{"compound": "GaBiS2", "space_group": "C2/c", "method": "DFT-PBEsol", "a-axis length [Å]": 16.52, "lattice constant b [Å]": 3.531, "length of lattice vector c [Å]": 6.148, "volumetric mass density [g/cm³]": 6.411, "mean distance to the closest neighbouring atom [Å]": 2.505, "β (conventional cell) [°]": 97.88}
{"compound": "LuZnGe", "space_group": "P6_3/mmc", "system": "constrained to the LaZnGe lattice", "method": "optB86b-vdW", "electronic DOS in a window of about ±0.2 eV centered on the Fermi energy [states/eV per atom]": 0.449}
{"compound": "PdPt2Si4", "space_group": "R-3m", "method": "PBEsol+DMFT", "highest long-lived on-site d-electron moment in the paramagnetic (PM) phase [μB]": 0.013, "largest equal-time local magnetic moment of any d shell [μB]": 0.771, "quasiparticle mass enhancement": 1.004}
{"compound": "LaOsAl4", "space_group": "Pmma", "system": "+2.4% (010) biaxial strain, out-of-plane dimension fixed", "method": "vdW-DF-cx", "electronic DOS in a window of about ±0.4 eV centered on the Fermi energy [states/eV per atom]": 0.425}
{"compound": "Li3NiO2", "space_group": "P4_2/mnm", "method": "rSCAN", "net spin moment [μB per atom]": 0.2}
{"compound": "Sn3Si4C3", "space_group": "R3m", "method": "PET-OMat-S (machine-learned potential)", "compression modulus [GPa]": 85}
{"compound": "Zn3CdHg2S6", "space_group": "P1", "method": "DFT-PBEsol", "theoretical band gap [eV]": 0.9}
{"compound": "TiCoGe", "space_group": "P-62m", "system": "P = 2.5 GPa", "method": "MS2", "net spin moment [μB per atom]": 0.3}
{"compound": "MoW3Te8", "space_group": "P-1", "method": "optB88-vdW", "remark": "doubtful: it includes the strain energy of another functional's geometry", "energy relative to the Pm ordering [meV per atom]": -0.823}
{"compound": "La3Zn2In4", "space_group": "C2/m", "method": "SevenNet-0 (machine-learned potential)", "formation energy from the elements [eV per atom]": -0.5}
{"compound": "TiCo4Ge3", "space_group": "I4/mmm", "method": "DFT-r2SCAN", "remark": "doubtful", "Voigt–Reuss–Hill shear modulus [GPa]": 52.28, "modulus of elasticity (Hill average) [GPa]": 143.2, "C11 [GPa]": 276.5, "C12 [GPa]": 136.2, "C13 [GPa]": 136.9, "C33 [GPa]": 278.9}
{"compound": "YOs2GeP", "space_group": "I4mm", "method": "OFR2", "remark": "doubtful: it includes the strain energy of another functional's geometry", "formation energy from the elements [eV per atom]": -0.7}
{"compound": "neon (Ne)", "space_group": "Fm-3m", "method": "HISS", "remark": "doubtful", "reciprocal of the direction-averaged inverse hole effective mass [m_0]": 5.740}
{"compound": "C7H5Br2NO2", "space_group": "P-1", "system": "P = 4.5 GPa", "method": "r²SCAN+rVV10", "theoretical minimum direct band gap [eV]": 2.857}
{"compound": "BaAuRhP2", "space_group": "I-4m2", "method": "DFT-r2SCAN", "compression modulus [GPa]": 70}
{"compound": "MnIrO4", "space_group": "P2_1", "method": "vdW-DF-cx", "net spin moment [μB per atom]": 0.4}
{"compound": "LaPdMnGe2", "space_group": "I-4m2", "system": "↑↑↓", "method": "AM05", "theoretical band gap [eV]": 0.0}
{"compound": "Fe2CoPt", "space_group": "I4/mmm", "method": "PET-OMat-S (machine-learned potential)", "remark": "without LO-TO splitting", "highest-frequency Γ mode without LO–TO splitting [1/cm]": 241}
{"compound": "Ba2CdTe3", "space_group": "Pnma", "method": "DFT-r2SCAN", "volumetric mass density [g/cm³]": 5.561, "mean distance to the closest neighbouring atom [Å]": 3.064, "a-axis length [Å]": 9.941, "lattice constant b [Å]": 4.793, "length of lattice vector c [Å]": 19.30, "average distance from the Te site to the atoms in its nearest-neighbour shell [Å]": 2.853, "experiment": "a = 9.841, b = 4.75, c = 19.101 Å (293 K, diffraction, on the paper's own axes)"}
{"compound": "Co3Pt5", "space_group": "Pmm2", "method": "WC", "theoretical band gap [eV]": 0.0}
{"compound": "Mn4VFeGe2N2", "space_group": "I422", "method": "DFT-r2SCAN", "remark": "doubtful", "net spin moment [μB per atom]": 1.0}
{"compound": "InTe2", "space_group": "P-3m1", "system": "(10-10) plane strained biaxially by -1%", "method": "DFT-r2SCAN", "theoretical band gap [eV]": 0.0}
{"compound": "RbLiCuP", "space_group": "P2_1/m", "method": "PET-OMat-S (machine-learned potential)", "compression modulus [GPa]": 26}
{"compound": "Ru2CuAl6", "space_group": "C2/c", "method": "MACE-MPA-0 (machine-learned potential)", "atomic volume [Å3/atom]": 17}